{"compound": "SnWSe4", "space_group": "P2/m", "method": "DFT-LDA", "density of states within about 0.2 eV of the Fermi level [states/eV per atom]": 0.399}
{"compound": "RuNi5Cu2", "space_group": "P-6m2", "method": "GGA-PBEsol", "computed band gap [eV]": 0.00}
{"compound": "PdInSn", "space_group": "R3m", "system": "on the lattice of AgInSn", "method": "GGA-PBEsol", "density of states within about 0.2 eV of the Fermi level [states/eV per atom]": 0.430, "mean Fermi velocity [10⁵ m/s]": 7.755}
{"compound": "Ni2AgCu5", "space_group": "C2/m", "system": "+2% biaxial strain in the (010) plane", "method": "r²SCAN", "remark": "doubtful", "energy relative to the unstrained cell [meV/atom]": 7.796, "mean in-plane stress, positive in tension [GPa]": 5.202}
{"compound": "Ga3PAs2", "space_group": "I-4m2", "method": "HSE", "computed band gap [eV]": 1.75}
{"compound": "MgTaCo2", "space_group": "Fm-3m", "method": "GGA-PBEsol", "formation energy [eV per atom]": -0.12}
{"compound": "Cu3Mo13", "space_group": "Amm2", "method": "optPBE-vdW", "density of states within about 0.4 eV of the Fermi level [states/eV per atom]": 0.825}
{"compound": "Bi2Te3-type indium(III) telluride", "space_group": "R-3m", "method": "HSE06+D3(BJ)", "volume [Å³ per atom]": 28.9, "lab value": "In2Te3 (F-43m): volume = 35.18 Å³/atom (diffraction)"}
{"compound": "Ti4Ru2NiAl9", "space_group": "P4mm", "method": "GGA-PBEsol", "elastic constant C33 [GPa]": 186.1, "elastic constant C44 [GPa]": 101.6, "Poisson's ratio (Hill average)": 0.288, "longitudinal speed of sound in a polycrystal [km/s]": 6.840, "transverse speed of sound in a polycrystal [km/s]": 3.734, "elastic Debye temperature [K]": 507.2}
{"compound": "NbCoCu4", "space_group": "F-43m", "system": "+1.5% biaxial strain in the (001) plane", "method": "HSEsol", "remark": "doubtful: the average over energy may be far from the value at the Fermi level itself, and can even change the other way", "density of states within about 0.2 eV of the Fermi level [states/eV per atom]": 0.164}
{"compound": "Ta2Al", "space_group": "I4/mmm", "method": "PET-OMat-S (machine-learned potential)", "elastic constant C44 [GPa]": 92.36, "Poisson's ratio (Hill average)": 0.312}
{"compound": "Mn2Ti2CSi2", "space_group": "I4/mmm", "method": "r²SCAN", "remark": "doubtful: the run may have ended in a false, metastable or unconverged electronic or spin state", "shear modulus (Hill average) [GPa]": 44.62, "Young's modulus (Hill average) [GPa]": 121.7, "elastic constant C11 [GPa]": 224.4, "elastic constant C12 [GPa]": 218.5}
{"compound": "Cd4Mg3ZnS2Te6", "space_group": "Cm", "system": "+1.5% shear strain between [010] and [100]", "method": "GGA-PBEsol", "mean electron effective mass [electron masses]": 0.12}
{"compound": "Ni6BBi2", "space_group": "Fm-3m", "method": "r²SCAN", "density of states within about 0.2 eV of the Fermi level [states/eV per atom]": 0.772, "shear modulus (Hill average) [GPa]": 26.87, "Young's modulus (Hill average) [GPa]": 76.00, "elastic constant C11 [GPa]": 198.2, "elastic constant C12 [GPa]": 122.5, "elastic constant C44 [GPa]": 21.28}
{"compound": "Sc2InGa2N5", "space_group": "P-1", "system": "P-1 order with 44% unlike pairs", "method": "HSE", "computed band gap [eV]": 3.21}
{"compound": "Mo4ReS9Te", "space_group": "Cm", "method": "r2SCAN+D3(BJ)", "remark": "doubtful: it includes the strain energy of another functional's geometry", "formation energy [eV per atom]": -0.82}
{"compound": "Y2Mn3FeSi4", "space_group": "P-4m2", "method": "SevenNet-l3i5 (machine-learned potential)", "formation energy [eV per atom]": -0.67}
{"compound": "Pb3Si4C2Ge5", "space_group": "R3m", "system": "on the lattice of Sn3Si4C2Ge5", "method": "GGA-PBEsol", "density of states within about 0.4 eV of the Fermi level [states/eV per atom]": 0.214}
{"compound": "CaCuCl4", "space_group": "I4/mcm", "method": "HSE", "volume [Å³ per atom]": 23.2}
{"compound": "Na6SnS4", "space_group": "P63mc", "method": "PET-OMat-S (machine-learned potential)", "volume [Å³ per atom]": 25.4}
{"compound": "Ti4MoIr3", "space_group": "I4/mmm", "method": "r²SCAN", "volume [Å³ per atom]": 14.9}
{"compound": "La2BiTe", "space_group": "Cmme", "method": "GGA-PBEsol", "density of states within about 0.4 eV of the Fermi level [states/eV per atom]": 0.524, "shear modulus (Hill average) [GPa]": 28.26, "Young's modulus (Hill average) [GPa]": 72.78, "Poisson's ratio (Hill average)": 0.288, "longitudinal speed of sound in a polycrystal [km/s]": 3.553, "transverse speed of sound in a polycrystal [km/s]": 1.940}
{"compound": "sodium selenide (Na2Se)", "space_group": "Pn-3m", "method": "AM05", "volume [Å³ per atom]": 41.2, "lab value": "Na2Se (Fm-3m): volume = 26.31 Å³/atom (diffraction)"}
{"compound": "PtPdV6Si4", "space_group": "Pm", "system": "-2% uniaxial strain along [010]", "method": "r²SCAN", "longest distance from Pd to its first shell of neighbours [Å]": 2.968, "mean transverse strain [%]": 1.032}
{"compound": "Ag4In", "space_group": "R-3m", "method": "MACE-MPA-0 (machine-learned potential)", "shear modulus (Hill average) [GPa]": 15.52, "Young's modulus (Hill average) [GPa]": 43.23, "elastic constant C11 [GPa]": 89.43, "elastic constant C12 [GPa]": 62.74, "elastic constant C13 [GPa]": 49.53, "elastic constant C33 [GPa]": 102.3}
{"compound": "MgCuSn2Sb4", "space_group": "I-4", "method": "GGA-PBEsol", "formation energy [eV per atom]": 0.02}
{"compound": "YScC3N6", "space_group": "Cm", "method": "LAK", "median energy of the optical transitions [eV]": 6.940}
{"compound": "BaTiS4", "space_group": "C2/c", "system": "-2% biaxial strain in the (100) plane", "method": "r²SCAN", "remark": "doubtful", "mean electron effective mass [electron masses]": 2.41}
{"compound": "HfZrNbSb", "space_group": "I4/mmm", "method": "HISS", "volume [Å³ per atom]": 20.7}
{"compound": "Ga2STe2", "space_group": "Imm2", "system": "-1.5% biaxial strain in the (100) plane", "method": "TASK", "mean electron effective mass [electron masses]": 0.32}
{"compound": "IrCu2Ni", "space_group": "I4/mmm", "system": "-2.4% biaxial strain in the (100) plane", "method": "r²SCAN", "net magnetic moment [μB per atom]": 0.32}
{"compound": "W2MoSiC4", "space_group": "P3m1", "system": "-3% biaxial strain in the (0001) plane", "method": "HISS", "computed band gap [eV]": 0.00}